[PBEsol] ThCr2Si2-type ScCo2Si2: B0 = 171 GPa
[PBEsol] B1 NaF: modulus of rigidity (Hill average) = 31.49 GPa, Young's modulus E in the Hill approximation = 77.74 GPa, second-order elastic constant C11 = 102.8 GPa, second-order elastic constant C12 = 21.77 GPa, second-order elastic constant C44 = 26.59 GPa [measured: shear modulus 31.4 GPa, Young's modulus 77 GPa (polycrystal, 298 K), C11 97 GPa (295 K), C12 23.8 GPa (NaCl type, single crystal, 300 K), C44 28.1 GPa (cubic, single crystal, 298 K)]
[PET-OMat-S (machine-learned potential)] hcp Cd, at 4 GPa: cell volume per atom = 21 Å3/atom [measured: Cd (P63/mmc) at ambient pressure: volume 21.59 Å³/atom (diffraction)]
[r2SCAN] trigonal TiNbSi (titanium niobium silicide) (#156): B0 = 127 GPa
[GFN1-xTB (tight binding)] Cu, -0.8% biaxial strain in the (001) plane: strain energy Es = 0.386 meV/atom, direction-averaged in-plane stress σip (positive for tension) = -0.579 GPa
[LDA] rock-salt KBr (#225): modulus of rigidity (Hill average) = 9.74 GPa, Young's modulus E in the Hill approximation = 25.23 GPa, second-order elastic constant C11 = 50.98 GPa, second-order elastic constant C12 = 5.31 GPa, second-order elastic constant C44 = 5.04 GPa [measured: shear modulus 7.85 GPa, Young's modulus 26.9 GPa (cubic, single crystal), C11 34.19 GPa (B1, single crystal, 298 K, adiabatic), C12 5.8 GPa (NaCl type, single crystal, 298 K, adiabatic), C44 5.07 GPa (cubic, single crystal, 298 K)]
[PET-OMAD-S (machine-learned potential)] tetragonal InAgS2: cell volume per atom = 24 Å3/atom [measured: volume 24.16 Å³/atom (diffraction)]
[r2SCAN] HfZrC2 (P4/mmm), 1 + 1 superlattice: DOS within ~0.4 eV of EF = 0.134 states/eV per atom, ħω_p (directional average) = 3.289 eV, free-carrier plasma energy in the ab plane = 3.253 eV, c-axis unscreened plasma energy = 3.360 eV, direction-averaged ρλ = 31.75 10⁻¹⁶ Ω m², basal-plane resistivity scaling figure of merit (ρ0λ) = 33.05 10⁻¹⁶ Ω m²
[PBEsol] cristobalite-type BPO4 (#82): cell volume per atom = 11 Å3/atom [measured: volume 10.38 Å³/atom (diffraction)]
[PBEsol] cubic Mg2Si (magnesium silicide) (#225): isotropic aggregate VP = 7.666 km/s, isotropic aggregate VS = 4.796 km/s, Debye temperature from elastic constants = 569.3 K [measured: Debye temperature 450 K]
[PBEsol] A15 V3Sb (Pm-3n): ρ = 7.878 g/cc, average nearest-neighbour interatomic distance = 2.509 Å, a = 4.874 Å, mean V-site bond distance (CN = 14) = 2.832 Å [measured: a = 4.9 Å (diffraction)]
[PBEsol] KH (Fm-3m): a = 5.574 Å, ρ = 1.538 g/cc, average nearest-neighbour interatomic distance = 2.787 Å, avg. distance from H to its 6 NNs = 2.787 Å [measured: a = 5.7 Å (B1), density 1.47 g/cm³ (B1)]